Computed values

trigonal HfZr2N3 [P-3m1] was studied in r²SCAN, where its formation enthalpy equals -2.0 eV per atom.
rock-salt ZrC [Fm-3m] was studied in r²SCAN (remark: doubtful: it includes the strain energy of another functional's geometry), where its formation enthalpy equals -1.1 eV per atom. In experiments on it, the formation enthalpy is -44.1 kcal/mol (298 K).
monoclinic Ge3Si [Cm] was studied in DFT-LDA, where its formation enthalpy equals 0.0 eV per atom.
rhombohedral CuBiSe2 [R3m] was studied in SevenNet-0 (machine-learned potential), where its formation enthalpy equals -0.2 eV per atom. In the lab, CuBiSe2 (phase not stated) shows a formation enthalpy of -105.9 kJ/mol, or -0.2744 eV/atom (298 K, EMF).
Eu2AgCuP2 [P-6m2] was studied in MACE-MPA-0 (machine-learned potential), where its formation enthalpy equals -0.8 eV per atom.
Within GGA-PBE, TaNbO4 [Cmmm] (remark: doubtful: it includes the strain energy of another functional's geometry) is found to have a formation enthalpy of -2.5 eV per atom.
Within r²SCAN, monoclinic MgZnS2 [Cm] is found to have a formation enthalpy of -1.3 eV per atom.
Within GGA-PBEsol, hexagonal CoIn3 [P6_3/mmc] is found to have a formation enthalpy of 0.3 eV per atom.
Within DFT-LDA, monoclinic Na2PtVO4 [C2/m] (remark: doubtful: it includes the strain energy of another functional's geometry) is found to have a formation enthalpy of -1.6 eV per atom.
Within PBE+D3(BJ), rhombohedral SbGaSe2Te [R3m] is found to have a formation enthalpy of -0.3 eV per atom.
Within PET-OMat-S (machine-learned potential), orthorhombic Co3Pd3Ni2 [Pmm2] is found to have a formation enthalpy of 0.1 eV per atom.
orthorhombic Sn8S7Se [Fmm2] was studied in rev-vdW-DF2, where its formation enthalpy equals -0.6 eV per atom.
Within MACE-MPA-0 (machine-learned potential), CdSiN2 [Cm] is found to have a formation enthalpy of -0.2 eV per atom.
orthorhombic cobalt monogermanide (CoGe) [Pnma] was studied in r²SCAN (remark: doubtful: it includes the strain energy of another functional's geometry), where its formation enthalpy equals -0.1 eV per atom.
Within PBE+U, orthorhombic Rh3CoO6 [Amm2] is found to have a formation enthalpy of -1.2 eV per atom.
Within r²SCAN, monoclinic In3As2Sb [Cm] (Cm order with 44% unlike pairs) (remark: doubtful: it includes the strain energy of another functional's geometry) is found to have a formation enthalpy of -0.3 eV per atom.
Within GGA-PBE, HfTiSi2 [Cmmm] is found to have a formation enthalpy of -0.5 eV per atom.
orthorhombic Bi2S2ICl [Pmn2_1] was studied in DFT-LDA (remark: doubtful: it includes the strain energy of another functional's geometry), where its formation enthalpy equals -0.7 eV per atom.
Hf3TiO8 [P-43m] was studied in MACE-MPA-0 (machine-learned potential), where its formation enthalpy equals -3.6 eV per atom.
Within PET-MAD-S 1.6+D3(BJ) (machine-learned potential), a sheet of Zn3Pb2SiCl18 is found to have a formation enthalpy of -1.1 eV per atom.
Within GGA-PBE, tetragonal Sc5GaN6 [P4/mmm] (remark: doubtful: it includes the strain energy of another functional's geometry) is found to have a formation enthalpy of -1.6 eV per atom.
Within GGA-PBE, orthorhombic LN (LiNbO3) [Pnma] is found to have a formation enthalpy of -2.5 eV per atom. In the lab, LiNbO3 (rhombohedral, R3c) shows a formation enthalpy of -1342 kJ/mol (powder, 298 K, oxide melt solution calorimetry with thermochemical cycle).
Within GGA-PBEsol, MgGeSi2N4 [I-4] is found to have a formation enthalpy of -0.8 eV per atom.
orthorhombic hafnium pentatelluride (HfTe5) [Cmcm] was studied in PET-MAD-S 1.6 (machine-learned potential) (remark: doubtful: it includes the strain energy of another functional's geometry), where its formation enthalpy equals -0.5 eV per atom.
orthorhombic TaRuO4 [Cmmm] was studied in r²SCAN (remark: doubtful: it includes the strain energy of another functional's geometry), where its formation enthalpy equals -2.1 eV per atom.
Within rSCAN, MoIr [Pm-3m] is found to have a formation enthalpy of 0.3 eV per atom.
GeBiGaSe4 [I-4m2] was studied in WC, where its formation enthalpy equals -0.2 eV per atom.
Within PBE+D3(BJ), Zr3NbSe8 [Pmm2] is found to have a formation enthalpy of -1.0 eV per atom.
monoclinic PbSbS2Br [C2/m] was studied in GGA-PBEsol, where its formation enthalpy equals -0.6 eV per atom.
rhombohedral In3ScO6 [R3] was studied in r²SCAN (remark: doubtful: it includes the strain energy of another functional's geometry), where its formation enthalpy equals -2.3 eV per atom.
Within GGA-PBEsol, orthorhombic InGa3AlSb5 [Imm2] (remark: doubtful: it includes the strain energy of another functional's geometry) is found to have a formation enthalpy of -0.1 eV per atom.
Within SevenNet-l3i5 (machine-learned potential), WMo3Si8 [C2/m] is found to have a formation enthalpy of -0.5 eV per atom.